Calculations on Al2SiS (I-42d, No. 122) with DFT-PBEsol yield a computed band gap of 1.03 eV.

With DFT-PBEsol, we obtain for MgLu2SnO6 (R-3) a computed band gap of 3.59 eV.

Calculations on ZnIn2GeO6 (R-3, No. 148) (lattice parameters set to ZnIn2SiO6 values) with DD-RSH-CAM yield a computed band gap of 4.70 eV.

With rVV10, we obtain for Sn2ScSbS5 (R3m, No. 160) (remark: doubtful: the gap is so narrow that the bands may be crossed or inverted) a computed band gap of 0.02 eV.

With DFT-PBEsol, we obtain for PbCd3Se3Te (Pmm2, No. 25) (+3% equibiaxial strain in (010)) a computed band gap of 1.03 eV.

Calculations on GaAl2PAs2 (I-4m2, No. 119) (+2% [001] uniaxial strain, lateral dimensions fixed) with DD-r2SCANH yield a computed band gap of 2.15 eV.

With r2SCAN+D3(BJ)-ATM, we obtain for Ag2LiRhH6 (P-3m1) a computed band gap of 1.05 eV.

With hybrid DFT (HSE06), we obtain for Sc3RuAg2 (P4/mmm) (+2% uniaxial strain along [001]) a computed band gap of 0.00 eV.

Calculations on kesterite-type Cu2ZnSnSe4 with rVV10 yield a computed band gap of 0.00 eV. In the lab, Cu2ZnSnSe4 (I-4) shows a band gap of 0.95 eV (tetragonal (kesterite or stannite), 300 K, spectroscopic ellipsometry).

With MGGAC, we obtain for Sr4YSc7O16 (Pm, No. 6) (P = 4 GPa) a computed band gap of 4.31 eV.

Calculations on MnHgCl2 (C2/m) (+1.6% biaxial strain in the (010) plane) with DFT (r2SCAN) yield a computed band gap of 1.62 eV.

With DFT-PBEsol, we obtain for Tl3In2I5 (C2/m, No. 12) a computed band gap of 1.29 eV.

Calculations on NiPtH6 (R-3, No. 148) with hybrid DFT (HSE06) yield a computed band gap of 0.00 eV.

Calculations on GaBN2 (Cm, No. 8) with hybrid DFT (HSE06) yield a computed band gap of 4.86 eV.

With DFT-PBEsol, we obtain for MoPd3Zn2 (P4/mmm, No. 123) a computed band gap of 0.00 eV.

Calculations on cristobalite-type AlPO4 (I-4, No. 82) (-3% biaxial strain in (001), no Poisson relaxation) with B1WC yield a computed band gap of 7.69 eV. As measured, unstrained AlPO4 (phase not stated) has an optical gap of 8.1 eV.

With HSE12, we obtain for chalcopyrite-type BeSiP2 a computed band gap of 2.09 eV.

With rVV10, we obtain for MoTe2 (P6_3mc, No. 186) a computed band gap of 0.73 eV. Experimentally, MoTe2 (2H (alpha), P63/mmc) has a band gap of 0.96 eV (77 K, scanning tunneling spectroscopy).

With hybrid DFT (HSE06), we obtain for ScPtPd2 (P4/mmm, No. 123) (P = 10 GPa) a computed band gap of 0.00 eV.

Calculations on MgCd4S2Se3 (R3m) (-3% uniaxial strain along [0001]) with Hartree-Fock yield a computed band gap of 7.75 eV.

Calculations on BaYCuS3 (Cmcm, No. 63) (sheared by +1.12% between the [001] and [010] axes) with HISS yield a computed band gap of 2.55 eV.

With optB88-vdW, we obtain for Sb2Se3 (P-3m1, No. 164) (remark: doubtful: the gap is so narrow that the bands may be crossed or inverted) a computed band gap of 0.10 eV. In experiments on Sb2Se3 (Pnma), the band gap is 1.15 eV.

Calculations on Be2ZnSe3 (Cc, No. 9) (+1.2% equibiaxial strain in (001)) with hybrid DFT (HSE06) yield a computed band gap of 3.51 eV.

With vdW-DF-cx, we obtain for Na3TaSe4 (I-42m, No. 121) a computed band gap of 2.31 eV.

Calculations on CaCuZn2Sn (Fmm2) with hybrid DFT (HSE06) yield a computed band gap of 0.00 eV.

With r2SCAN0, we obtain for In2Ga2AsP3 (R3m, No. 160) (P = 0.5 GPa) a computed band gap of 1.62 eV.

With hybrid DFT (HSE06), we obtain for HgSnCl6 (R-3) a computed band gap of 2.50 eV.

Calculations on Y10PN (P2/m, No. 10) (+2% equibiaxial strain in (001)) with DFT (r2SCAN) yield a computed band gap of 0.00 eV.

With hybrid DFT (HSE06), we obtain for Lu2ScInGaN5 (Imm2, No. 44) a computed band gap of 2.23 eV.

With DFT (LDA), we obtain for CmPt2 (Fd-3m, No. 227) a computed band gap of 0.00 eV.

Calculations on BaAg2SiTe2SSe (Cm, No. 8) with DFT-PBEsol yield a computed band gap of 0.42 eV.

Calculations on CoAsS (Pmn2_1, No. 31) (sheared by +2.4% between the [010] and [001] axes) with hybrid DFT (HSE06) yield a computed band gap of 0.80 eV. Measurements on unstrained CoAsS (cobaltite, Pca21) find a band gap of 0.6 eV (298 K).